crystal, symmetry, system, theory, remark, result, lab value
L21 AlCo2Nb, -, -, r2SCAN, -, density of states within about 0.4 eV of the Fermi level 0.234 states/eV per atom; largest spin moment on one atom 1.187 μB, ordered moment 0.67 μB (for Co)
CuNiRu, "P3m1, no. 156", -, HISS, -, density of states within about 0.4 eV of the Fermi level 0.654 states/eV per atom, -
AlPt2ScCa, "I-4m2, no. 119", "neutral antisite Ca on the Sc sublattice, 45-atom host supercell", HSE03, -, density of states within about 0.4 eV of the Fermi level 0.449 states/eV per atom, -
ZrMoSeTe3, P3m1, "neutral Mo-on-Zr antisite, 24-atom cell", LDA, -, density of states within about 0.4 eV of the Fermi level 0.439 states/eV per atom, -
Cu14AuRh, "Amm2, no. 38", -, r2SCAN, -, density of states within about 0.4 eV of the Fermi level 0.368 states/eV per atom, -
L21 AlFe2Mn, -, -, optB86b-vdW, not the ground state, density of states within about 0.4 eV of the Fermi level 0.889 states/eV per atom; spin polarisation near the Fermi level 69.93 %; largest spin moment on one atom 2.146 μB, -
Fe4ZnMnO8, "F-43m, no. 216", "Cd on the Fe site, substitution level 1/8", r2SCAN+rVV10, "doubtful: the average over energy may be far from the value at the Fermi level itself, and can even change the other way", density of states within about 0.4 eV of the Fermi level 0.214 states/eV per atom; spin polarisation near the Fermi level 52.02 %, -
Al4AgAu3La2, "C222, no. 21", "Pb on the Al site (site 2 of 3), substitution level 1/12", r2SCAN+SOC, -, density of states within about 0.4 eV of the Fermi level 0.475 states/eV per atom, -
WNb3Ta4, "P4/mmm, no. 123", -, r2SCAN, -, density of states within about 0.4 eV of the Fermi level 1.216 states/eV per atom, -
Pd4Ca2Ge3Si, "P-4m2, no. 115", "neutral Pd vacancy (site 3 of 3), 30-atom host supercell", BEEF-vdW, -, density of states within about 0.4 eV of the Fermi level 0.475 states/eV per atom, -
Al3MoTi4, "Cm, no. 8", -, r2SCAN+SOC, -, density of states within about 0.4 eV of the Fermi level 0.774 states/eV per atom, -
SnSi5, P3m1, "neutral Si-on-Sn antisite (site 2 of 2), 36-atom cell", HSE06, -, density of states within about 0.4 eV of the Fermi level 0.037 states/eV per atom, -
Al6Ni5Pt, "Cmmm, no. 65", -, HISS, -, density of states within about 0.4 eV of the Fermi level 0.282 states/eV per atom, -
Sn4Si3Ge5, "Cm, no. 8", -, AM05, -, density of states within about 0.4 eV of the Fermi level 0.118 states/eV per atom, -
La2YRh4Sb3, P-4m2, "neutral Rh-on-Sb antisite (5-fold site), 30-atom cell", HSE03, -, density of states within about 0.4 eV of the Fermi level 0.539 states/eV per atom, -
Ga2Co3Fe3, "Pmmm, no. 47", "Pt on the Fe site (next to 4 Fe and 4 Ga), 16.7% Pt substitution", LDA, -, density of states within about 0.4 eV of the Fermi level 0.829 states/eV per atom; spin polarisation near the Fermi level -32.02 %; net spin moment of the cell 19.38 μB; largest spin moment on one atom 2.689 μB, -
AuMoZr2, "P4/mmm, no. 123", -, PBEsol, -, density of states within about 0.4 eV of the Fermi level 0.779 states/eV per atom, -
In8Sr, "I4/mmm, no. 139", "neutral antisite Sr on the In sublattice (next to 11 In and 1 Sr), 27-atom host supercell", PBEsol, -, density of states within about 0.4 eV of the Fermi level 0.446 states/eV per atom, -
NiNb4As, "P4/mcc, no. 124", "neutral antisite As on the Ni sublattice, 24-atom host supercell", HSE06, -, density of states within about 0.4 eV of the Fermi level 0.577 states/eV per atom, -
Zn2Pd9Pt, "P4/mmm, no. 123", "neutral Pt vacancy, 48-atom host supercell", r2SCAN, -, density of states within about 0.4 eV of the Fermi level 0.996 states/eV per atom, -
Zr3GeSi, "C2/m, no. 12", "neutral Zr vacancy (next to 2 Ge and 4 Si), 30-atom host supercell", HSE06, -, density of states within about 0.4 eV of the Fermi level 0.572 states/eV per atom, -
Ca2Ir4InGe3, C222, "As substituting for Ge (5-fold site), 1 in 9", BEEF-vdW, -, density of states within about 0.4 eV of the Fermi level 0.401 states/eV per atom, -
Al6Rh4CoPt, "Amm2, no. 38", -, HISS, -, density of states within about 0.4 eV of the Fermi level 0.208 states/eV per atom, -
Ni2VSi3, "P-4m2, no. 115", "Bi on the Si site (site 1 of 3), 16.7% Bi substitution", r2SCAN, -, density of states within about 0.4 eV of the Fermi level 0.519 states/eV per atom; spin polarisation near the Fermi level 39.18 %; net spin moment of the cell 3.097 μB; largest spin moment on one atom 1.510 μB, -
Zn4Cu3Pt, "Pmma, no. 51", "neutral C interstitial, 32-atom host supercell", HSE06, -, density of states within about 0.4 eV of the Fermi level 0.222 states/eV per atom, -
Ru7B3, "P6_3mc, no. 186", "N on the B site, substitution level 1/12", r2SCAN, -, density of states within about 0.4 eV of the Fermi level 0.819 states/eV per atom, -
Ga4ZrSc, "Imm2, no. 44", "Ta on the Sc site, 25% Ta substitution", rev-vdW-DF2, -, density of states within about 0.4 eV of the Fermi level 0.324 states/eV per atom, -
Hf3ZrC3N, Cm, -, HSE06, -, density of states within about 0.4 eV of the Fermi level 0.128 states/eV per atom, -
Ga4CuPt2Ba, "R-3m, no. 166", "neutral antisite Pt on the Ga sublattice (10-fold site), 32-atom host supercell", HISS, -, density of states within about 0.4 eV of the Fermi level 0.312 states/eV per atom, -
FeCo2Ga, Fm-3m, "Ge substituting for Ga, 1 in 8", r2SCAN, -, density of states within about 0.4 eV of the Fermi level 0.397 states/eV per atom; spin polarisation near the Fermi level -8.22 %; net spin moment of the cell 41.62 μB; largest spin moment on one atom 2.980 μB, -
Ni4PtMo, "F-43m, no. 216", "neutral Ni vacancy, 24-atom host supercell", HSE06, -, density of states within about 0.4 eV of the Fermi level 0.482 states/eV per atom, -
alpha-FeSi2, -, "Ir on the Si site, substitution level 1/16", rev-vdW-DF2, -, density of states within about 0.4 eV of the Fermi level 0.402 states/eV per atom, -